compound & symmetry & system & expt. & theory & remark & result \\
\hline
HfRuI6 & P-31m & - & - & LDA+SOC & - & effective mass of electrons 1.14 m_e \\
Si5C3 & I-42m & uniaxial strain ε = +1.5% along [001] & - & MS-PBEl & - & E_strain 2.081 meV per atom; σ_uniaxial (tensile > 0) 3.631 GPa \\
δ-Ni2Al3 & P-3m1 & - & - & optPBE-vdW & - & density of states N(E) averaged over approximately EF ± 0.2 eV 0.273 states/eV per atom \\
ordered Sc0.5In0.5N & R-3m & +0.8% (0001) biaxial strain & - & HSE06 hybrid DFT & - & computed electronic band gap 3.11 eV \\
Li2AlIrO4 & P2/m & -2% (100) biaxial strain & - & DFT (PBEsol) & - & computed electronic band gap 1.21 eV \\
NiCo3Si4 & R3 & - & - & vdW-DF & doubtful: it includes the strain energy of another functional's geometry & formation energy per atom -0.28 eV per atom \\
GaAl4PSb4 & R3m & +2% biaxial strain in the (0001) plane & - & HSEsol & - & computed lowest direct bandgap 0.656 eV \\
ordered AlAs0.4P0.6 & R3m & - & - & SG4 & - & formation energy per atom -0.44 eV per atom \\
ScZrRhCu & F-43m & +1.5% (001) biaxial strain & - & LDA+SOC & - & computed electronic band gap 0.00 eV \\
blue gold (AuIn2) & - & ε_biax = +1% in the (110) plane, all other strains zero & - & AM05 & - & density of states N(E) averaged over approximately EF ± 0.2 eV 0.350 states/eV per atom; average Fermi velocity 11.51 10⁵ m/s \\
TaNi3 & Pm-3m & - & - & HSE12 & - & density of states N(E) averaged over approximately EF ± 0.2 eV 1.367 states/eV per atom; average Fermi velocity 2.073 10⁵ m/s \\
NbSbO5 & P4/n & - & - & RS-DDH & - & computed lowest direct bandgap 4.829 eV \\
SrCO3 & C2/m & - & SrCO3 (Pnma): formation enthalpy -1220.1 kJ/mol, or -2.5291 eV/atom (298 K) & r2SCAN meta-GGA & - & formation energy per atom -2.45 eV per atom \\
Cu7Ge & Fm-3m & shear strain of +0.75% between the [110] and [001] directions & - & r2SCAN meta-GGA & - & ⟨dNN⟩ 2.554 Å; d_min(Ge–first shell) 2.554 Å; distance from Ge to its farthest first-shell neighbor 2.567 Å \\
Ba3Sr4O7 & Immm & -3.6% uniaxial strain along [001], other dimensions held & - & r2SCAN meta-GGA & - & static dielectric constant κ 45.6 \\
TaTiMo2 & C2/m & - & - & DFT (PBEsol) & - & density of states N(E) averaged over approximately EF ± 0.2 eV 1.092 states/eV per atom; average Fermi velocity 4.614 10⁵ m/s; G_Hill 67.37 GPa; Young's modulus (Voigt–Reuss–Hill average) 183.0 GPa; ħω_p (directional average) 7.206 eV; orientationally averaged ρλ figure of merit 5.438 10⁻¹⁶ Ω m² \\
HfMnCuRh & F-43m & - & - & HSE06 hybrid DFT & - & density of states N(E) averaged over approximately EF ± 0.2 eV 0.488 states/eV per atom; spin polarisation in the vicinity of the Fermi level 9.27 %; largest on-site spin moment 4.415 μB \\
La6AsP3Se2 & C2 & - & - & DFT (PBEsol) & without LO-TO splitting & highest-frequency Γ mode without LO–TO splitting 255 cm-1 \\
MgSc2Pd3 & P4/mmm & uniaxial strain ε = +1.2% along [110] & - & HSE06 hybrid DFT & - & cell volume per atom 17.5 Å³ per atom \\
SrMnSn & P4/nmm & - & volume 27.89 Å³/atom (diffraction) & r²SCAN+rVV10 & - & cell volume per atom 27.6 Å³ per atom \\
CdZn2PBr3 & Pm & - & - & HSE06 hybrid DFT & - & formation energy per atom -0.81 eV per atom \\
Ag2InAlSe4 & I-4 & - & - & HISS & - & computed electronic band gap 2.00 eV \\
InPO4 & I41/amd & - & - & DFT (PBEsol) & - & mh* (harmonic average over directions) 3.808 m_e; G_Hill 62.10 GPa; Young's modulus (Voigt–Reuss–Hill average) 163.8 GPa; elastic constant C11 238.1 GPa; elastic constant C12 39.92 GPa \\
Co2NiGe2 & R3m & +1.6% uniaxial strain along [11-20] & - & r2SCAN meta-GGA & - & mean lateral strain ε_lat -0.617 % \\